DFT results

formula; symmetry; functional; remark; formation energy [eV per atom]; lab value
tetragonal Cs2 I6 Pd1; I4/mmm; PBE; -; -0.9; -
rhombohedral Al2 O6 Sc1 Ti1; R3; revPBE; doubtful: it includes the strain energy of another functional's geometry; -2.8; -
tetragonal Al1 Fe2 Hf1 Sb1; P4mm; PBE; -; -0.1; -
monoclinic Mo1 Se2 Te2 Ti1; Pm; PBE+D3(BJ); -; -0.6; -
tetragonal Ba2 In1 Nb1 O6; P4/mmm; r2SCAN+rVV10; -; -2.9; -
tetragonal C2 Ta1 Ti1; P4/mmm; PBE; -; -0.8; -
rock salt AgI; -; PBE+D4; -; -0.5; AgI (phase not stated): formation enthalpy = -61.84 kJ/mol, or -0.3205 eV/atom (298 K)
α-Ga2O3; R-3c; LDA; -; -2.1; Ga2O3 (C2/m): formation enthalpy = -1089 kJ/mol (298 K, Kubaschewski thermochemical tables)
4H-SnS2; -; LDA; -; -0.5; SnS2 (P-3m1): formation enthalpy = -154 kJ/mol (298 K)
orthorhombic Ca2 Ir1 O4; Cmce; PBEsol; -; -2.1; -
orthorhombic B1 In2 N7 Sc4; Imm2; PBE; -; -0.7; -
trigonal Mg1 O3 Zn2; P3m1; PBE; -; -1.8; -